compound & symmetry & theory & remark & atomic volume [Å³ per atom] & experiment \\
\hline
La-Y-Pt-Ni compound LaYPt4Ni6 & Immm, #71 & DFT (r2SCAN) & - & 15.8 & - \\
Mg2SbAsSe6 & R3 & HSE06+D3 & - & 26.2 & - \\
SrCuInSe3 & P21/m & PET-MAD-S 1.6+D3(BJ) (machine-learned potential) & - & 23.9 & - \\
Li2CdGeSe3Te & Cm & DFT (r2SCAN) & - & 26.0 & - \\
TaSnPtS6 & Cm & r2SCAN+rVV10 & - & 21.0 & - \\
CsRbSrSn2S4 & Cm, #8 & DFT-LDA & - & 28.7 & - \\
Rb2ZrCl4Br2 & C2/m, #12 & r2SCAN+SOC & - & 31.5 & - \\
HfAu4Hg & C2/m & hybrid DFT (HSE06) & - & 18.8 & - \\
Hf2TiSi2 (hafnium titanium silicide) & C2/m, #12 & DFT (r2SCAN) & - & 17.4 & - \\
Fe-Al compound Fe5Al6 & Immm, #71 & PET-OMat-S (machine-learned potential) & - & 12.9 & - \\
InGa3As3P & Cm & DFT (r2SCAN) & - & 23.5 & - \\
Nb-Sn-Pb compound Nb6SnPb & Pm-3, #200 & r2SCAN+rVV10 & - & 18.7 & - \\
CsRb2Ag3As2 & R-3m & DFT (r2SCAN) & - & 30.9 & - \\
ordered CsCuCdSe0.5S1.5 & Cm, #8 & DFT (r2SCAN) & - & 28.0 & - \\
ZrNb2Co4Ge4 (zirconium niobium cobalt germanide) & Immm, #71 & DFT (PBEsol) & - & 13.9 & - \\
Ta5VSi2 (tantalum vanadium silicide) & P-4m2, #115 & DFT (r2SCAN) & - & 16.0 & - \\
cubic perovskite SrFeO3 & Pm-3m & DFT (PBEsol) & - & 10.8 & - \\
Hf2TiGe2 (hafnium titanium germanide) & P4/mbm, #127 & SevenNet-l3i5 (machine-learned potential) & - & 18.2 & - \\
Pb4SnS5 (lead tin sulfide) & I4/m, #87 & r2SCAN+rVV10 & - & 25.8 & - \\
Zr-V-Co compound ZrVCo & Imma, #74 & DFT (r2SCAN) & - & 14.9 & - \\
CsAlCl4 (cesium aluminum chloride) & Pnma, #62 & r2SCAN+rVV10 & - & 31.1 & volume = 32.35 Å³/atom (diffraction) \\
Sc-Pd-Ag compound ScPdAg & I4mm, #107 & DFT (r2SCAN) & - & 17.7 & - \\
Li2Mn2TiSe6 (lithium manganese titanium selenide) & P-31m, #162 & DFT (r2SCAN) & - & 20.2 & - \\
Nb-V-Tl compound Nb4VTl & Amm2, #38 & DFT (r2SCAN) & - & 17.9 & - \\
TeS2 & C2, #5 & r2SCAN+D3(BJ) & doubtful: it relaxed to a cell whose proportions differ from the given one's by over 8% & 27.1 & - \\
LiYI4 (lithium yttrium iodide) & P2/m, #10 & PET-MAD-S 1.6+D3(BJ) (machine-learned potential) & - & 36.3 & - \\
ordered SnSe0.5Te0.5 & Pmm2, #25 & DFT (r2SCAN) & - & 30.6 & - \\
ScCoH3 (scandium cobalt hydride) & Cmcm, #63 & DFT-LDA & - & 7.3 & - \\
Nb2PdPtGe2 (niobium palladium platinum germanide) & Pmc21, #26 & r2SCAN+SOC & - & 15.9 & - \\
CaPtP (calcium platinum phosphide) & P213, #198 & DFT (r2SCAN) & - & 20.1 & - \\
MgLiCuSiSTe3 & P1, #1 & PET-OMAD-S+D3(BJ) (machine-learned potential) & - & 24.5 & - \\
Sr4BiTe2Br & I4/mmm & hybrid DFT (HSE06) & - & 37.5 & - \\